DFT results

Calculations on ordered Ga0.5Al0.5As (space group P3m1) with GFN1-xTB (tight binding) (remark: without LO-TO splitting) yield a highest zone-center phonon frequency of 321 cm⁻¹. With r²SCAN+D3(BJ), we obtain for CuPt-ordered GaP0.5As0.5 (uniaxial [0001] strain of -1.5%) an energy relative to the unstrained cell of 2.449 meV/atom and a uniaxial stress, positive in tension of -2.398 GPa. With PBEsol, we obtain for MnFePd6 intermetallic (space group P4/mmm) a volume of 14.1 Å³ per atom. With r²SCAN+rVV10, we obtain for clausthalite (PbSe) (initial structure: rock salt) a volume of 28.9 Å³ per atom. Measurements on it find a volume of 28.45 Å³/atom (120 K, diffraction). Calculations on ordered W0.5Mo0.5Al5 (space group P312) (at 16 GPa) with PBE yield a lattice constant a of 4.735 Å, a lattice constant c of 8.606 Å, a density of 5.462 g/cm³, a mean distance to the nearest neighbour of 2.665 Å, a shortest distance from W to its first shell of neighbours of 2.670 Å and a longest distance from W to its first shell of neighbours of 2.734 Å. Calculations on a nanosheet of Sb2Te3 (biaxially strained in plane by +1.5%) with PBE yield an electron affinity of 4.67 eV. Calculations on ZrGeSiO6 (space group P2) (in the TiGeSiO6 lattice) with rSCAN (remark: doubtful) yield a hole mass (harmonic mean over directions) of 2.418 m_e. Calculations on SnSSe (space group C2/m) with r²SCAN+D3(BJ) (remark: doubtful) yield a mean electron effective mass of 0.52 electron masses. Calculations on SnSi2O6 (space group C2/c) ((100) biaxial strain, ε = +0.5%) with SevenNet-0 (machine-learned potential) yield an energy relative to the unstrained cell of 0.414 meV/atom and a mean in-plane stress, positive in tension of 1.042 GPa. With PBE, we obtain for the lead titanium oxide PbTiO3 (space group R32) (in the PbSnO3 lattice) a calculated band gap of 0.76 eV. With PBE, we obtain for Mn5Fe5Si2C2 (space group Cmcm) a lattice constant a of 9.952 Å, a lattice constant b of 7.856 Å and a lattice constant c of 7.380 Å. With LDA, we obtain for ordered InP0.5As0.5 (space group P-4m2) (at 2 GPa) (remark: without LO-TO splitting) a highest zone-center phonon frequency of 319 cm⁻¹. Calculations on the lead titanium ruthenium oxide Pb2TiRuO6 (space group I4/m) (uniaxial [001] strain of -1.6%) with HSE06 yield a net magnetic moment of 0.20 μB per atom. With vdW-DF, we obtain for theta-TaN (space group P-6m2) (uniaxially strained by +2.4% along [1-100], zero transverse strain) (remark: without LO-TO splitting) a highest zone-center phonon frequency of 493 cm⁻¹. Calculations on the indium aluminum oxide InAlO3 (space group Imma) with r2SCAN yield a density of 6.335 g/cm³, a mean distance to the nearest neighbour of 1.937 Å, a lattice constant a of 5.248 Å, a lattice constant b of 7.493 Å, a lattice constant c of 5.061 Å and a mean distance from the In site to its 5 nearest neighbours of 2.181 Å. With PBE, we obtain for TaW intermetallic (space group Cmme) a volume of 17.1 Å³ per atom. With PBEsol, we obtain for a nanosheet of Sb2Te2Se (biaxially strained in plane by +4%) an energy relative to the unstrained cell of 12.35 meV/atom and a mean in-plane stress, positive in tension of 1.158 N/m. With r²SCAN+rVV10, we obtain for the tungsten tin selenide WSnSe4 (space group P3m1) a density of 7.235 g/cm³, a mean distance to the nearest neighbour of 2.620 Å, a lattice constant a of 3.617 Å, a lattice constant c of 12.53 Å and a mean distance from the Se site to its 3 nearest neighbours of 2.620 Å. With PBEsol, we obtain for TiCoNi2Al2 (space group Amm2) (+0.8% uniaxial strain along [010]) a calculated band gap of 0.00 eV. Calculations on MnFe4Pt2Ni3 intermetallic (space group Pm) with r2SCAN yield a net magnetic moment of 1.85 μB per atom. With LDA+SOC, we obtain for a nanosheet of titanium tin selenide TiSnSe4 (biaxially strained in plane by +1%) (remark: doubtful) a density of states within about 0.2 eV of the Fermi level of 0.222 states/eV per atom. With PBE, we obtain for YSeH (space group P-6m2) ((0001) biaxial strain, ε_∥ = +1.5%, ε_⊥ = 0) a calculated smallest direct gap of 1.875 eV. With TPSS, we obtain for Hg2Mg3S4Se (space group R3m) ((0001) biaxial strain, ε = +2%) a mean electron effective mass of 0.11 electron masses. Calculations on the magnesium tin oxide MgSn3O4 (space group P4mm) with PBE+D3(BJ) yield a formation energy of -1.59 eV per atom.